Calculated properties

BCTh (space group P4_122) was studied in r²SCAN, where its average volume per atom equals 15.2 Å3/atom.
Within r²SCAN, Ca2Ga3Zn (space group Cm) is found to have an average volume per atom of 20.8 Å3/atom.
Ba4BiInO8 (space group Cmmm) was studied in r²SCAN, where its average volume per atom equals 17.3 Å3/atom.
Within r²SCAN, Nb2NiO9Sr3 (space group P-3m1) is found to have an average volume per atom of 12.7 Å3/atom.
Ba3HfNb4O15 (space group P4bm) was studied in r2SCAN+rVV10, where its average volume per atom equals 14.0 Å3/atom.
Ga5NiSc (space group P4/mmm) was studied in r²SCAN, where its average volume per atom equals 15.9 Å3/atom.
Ruddlesden–Popper O7Sr3Ti2 (space group I4/mmm) was studied in r²SCAN, where its average volume per atom equals 12.9 Å3/atom. In the lab, it shows a volume of 12.92 Å³/atom (diffraction).
O4TiV2 (space group Fd-3m) was studied in r2SCAN+U+rVV10, where its average volume per atom equals 11.0 Å3/atom.
Within r²SCAN, AsCaNaO4 (space group Cmcm) is found to have an average volume per atom of 13.7 Å3/atom. Experiment gives AsCaNaO4 (Pnma) a volume of 14.32 Å³/atom (173 K, diffraction).
PdSnZr (space group F-43m) was studied in r2SCANh, where its average volume per atom equals 21.3 Å3/atom. As measured, it has a volume of 21.05 Å³/atom (diffraction).
ThHg2Sn (space group P4/mmm) was studied in r²SCAN, where its average volume per atom equals 25.9 Å3/atom.
Within r²SCAN, Eu2Ni2Ir (space group Immm) is found to have an average volume per atom of 19.1 Å3/atom.
Cu2PbTh2 (space group P4/mbm) was studied in r²SCAN, where its average volume per atom equals 23.4 Å3/atom.
IrTcZr2 (space group Fm-3m) was studied in r²SCAN, where its average volume per atom equals 17.6 Å3/atom.
MgMn8O30Si10 (space group P1) was studied in HSE06, where its average volume per atom equals 11.6 Å3/atom.
RbMo3Se3 (space group P63/m) was studied in r²SCAN, where its average volume per atom equals 24.7 Å3/atom.
SrCa3O4 (space group Cmmm) was studied in r²SCAN, where its average volume per atom equals 14.6 Å3/atom.
Within r²SCAN, Zr2TiN3 (space group Immm) is found to have an average volume per atom of 11.3 Å3/atom.
Within optB86b-vdW, I3Se (space group C2/m) is found to have an average volume per atom of 39.7 Å3/atom.
F2IKO2 (space group Pca2_1) was studied in r²SCAN, where its average volume per atom equals 17.5 Å3/atom. As measured, it has a volume of 17.53 Å³/atom (diffraction).
Within r²SCAN, RhRu (space group P-6m2) is found to have an average volume per atom of 13.6 Å3/atom.
Within r²SCAN, B2Gd3Ni7 (space group P6_3/mmc) is found to have an average volume per atom of 13.2 Å3/atom.
Within r2SCAN+D4, Br2C12F8N2 (space group P2_1/c) is found to have an average volume per atom of 13.4 Å3/atom. When it is measured, the volume is 13.56 Å³/atom (100 K, diffraction).
FeK2O4 (space group Pnma) was studied in r2SCANh, where its average volume per atom equals 16.2 Å3/atom.